Task: estimate the HSE06, of the electrons alone, at long wavelengths result for K₂Pd(CN)₄ [P-1].
Answer: Δn 0.206 and RI 1.461

Q: What does r²SCAN+rVV10 give for SrMg₅SbAs₃ [P3m1]?
A: The electron effective mass is 0.44 m0.

Task: estimate the r²SCAN+rVV10 result for LiAlTe₂ [I-42d].
Answer: volume 29.8 Å³ per atom

Task: estimate the r²SCAN, from the Fermi surface result for K2Rh3S6 [P-31m].
Answer: average plasma frequency ωp 1.57 eV

Q: What does r²SCAN+rVV10 give for Na2WO4 [Fd-3m]?
A: The theoretical density is 5.29 g/cm3, the decomposition energy ΔEd (compound minus competing phases) is -73 meV/atom and the cohesive energy (E_coh) is 5.51 eV/atom.

Task: estimate the rev-vdW-DF2 result for SnBrF₃ [Cmc2₁].
Answer: formation enthalpy -1.96 eV/atom

Task: estimate the r²SCAN+rVV10 result for Li3Br3(ClO2)2 [P2] (remark: without LO-TO splitting).
Answer: highest-frequency Γ mode without LO–TO splitting 837 cm⁻¹

Experiment gives CrB4 (Immm) a volume of 7.48 Å³/atom (293 K, diffraction).
Task: estimate the r2SCAN meta-GGA result for oP10-CrB₄.
Answer: volume 7.3 Å³ per atom

Q: What does r2SCAN meta-GGA give for Tl₂Pd₃S₄ [Fmmm]?
A: The formation enthalpy is -0.46 eV/atom.

Task: estimate the r2SCAN meta-GGA result for ZnSnS₂ [Pbca].
Answer: net magnetization 0.00 μB per atom

Task: estimate the r2SCAN meta-GGA result for PaTc2Si2 [I4/mmm].
Answer: formation enthalpy -0.61 eV/atom

Task: estimate the GGA-PBE result for NbCrP [Pnma].
Answer: net magnetization 0.47 μB per atom